{"compound": "pyrite-type zinc disulfide", "system": "on the r2SCAN structure", "method": "DD-RSH-CAM with spin-orbit coupling", "calculated min. direct gap [eV]": 3.17}
{"compound": "NaAsSe₂", "space_group": "Pbca", "system": "on the r2SCAN+rVV10 structure", "method": "G0W0 from r2SCAN, plus r2SCAN's shift by spin-orbit coupling", "calculated min. direct gap [eV]": 1.98, "observed": "NaAsSe2 (Pc): band gap 1.75 eV (powder, optical absorption edge)"}
{"compound": "NaInO2", "space_group": "R-3m", "system": "on the r2SCAN structure", "method": "an optimally tuned hybrid with spin-orbit coupling", "calculated min. direct gap [eV]": 4.44, "observed": "optical gap 3.85 eV (from a Tauc plot, at an unstated temperature, by diffuse reflectance, on a powder)"}
{"compound": "Bi₇O₅F₁₁", "space_group": "C2", "system": "on the r2SCAN structure", "method": "DD-RSH-CAM with spin-orbit coupling", "calculated min. direct gap [eV]": 6.01, "observed": "band gap 4.05 eV (UV-vis diffuse reflectance)"}